Formula & Space group & Case & Method & Result & experiment \\
\hline
Pb₃Sn₂S₄Se & #160 & - & PET-OMAD-S (machine-learned potential) & Hill shear modulus 24.88 GPa; E_VRH 64.47 GPa; elastic tensor component C11 85.17 GPa; elastic tensor component C12 27.78 GPa; elastic tensor component C13 44.63 GPa; elastic tensor component C33 68.81 GPa & - \\
ordered HgS₀.₂Te₀.₈ & #160 & - & PET-MAD-S 1.6 (machine-learned potential) & volume 33.6 Å3/atom & - \\
Ag₂Ga₂SeSTe₂ & #5 & +1% biaxial strain in the (001) plane & DFT (PBEsol) & volume 26.0 Å3/atom & - \\
SnWO5 & Cm & - & hybrid DFT (HSE06) & theoretical Eg (direct) 2.505 eV & - \\
PdCu₄ & #87 & - & PET-OMat-S (machine-learned potential) & volume 12.6 Å3/atom & PdCu4 (P42/m): volume 12.44 Å³/atom (diffraction) \\
ZnS & #156 & - & DFT (r2SCAN) & a 3.808 Å; c-axis lattice parameter 24.93 Å; density 4.133 g/cc; mean nearest-neighbour distance 2.334 Å & ZnS (phase not stated): density 4.088 g/cm³ (single crystal, 300 K) \\
HfSnS2Te2 & P-3m1 & - & rVV10 & lowest ω_opt(Γ) (< 0 if imaginary) 26.99 cm^-1 & - \\
ordered Ge₀.₆₂₅Si₀.₃₇₅ & #160 & +2.4% uniaxial strain along [11-20] & hybrid DFT (HSE06) & theoretical Eg (direct) 1.034 eV; E(ε) − E(0) 5.808 meV atom⁻¹; uniaxial tensile stress (negative in compression) 3.517 GPa & - \\
Hg₂AgAlTe₄ & #121 & - & hybrid DFT (HSE06) & theoretical Eg (direct) 0.910 eV & - \\
BaHgF₄ & #123 & - & hybrid DFT (HSE06) & photon energy at which the absorption coefficient reaches 10 μm⁻¹ 5.590 eV; optical reflectivity at a wavelength of 589 nm 4.972 %; n at 589 nm 1.574; optical constant k at λ = 589 nm 0.000; n at 193 nm 1.716 & - \\
Co2PtAl3 & P4/mmm & - & DFT (PBEsol) & lowest ω_opt(Γ) (< 0 if imaginary) 79.33 cm^-1 & - \\
TlCdRhCl₆ & #149 & +1% biaxial strain in the (10-10) plane & hybrid DFT (HSE06) & lowest ω_opt(Γ) (< 0 if imaginary) 28.04 cm^-1 & - \\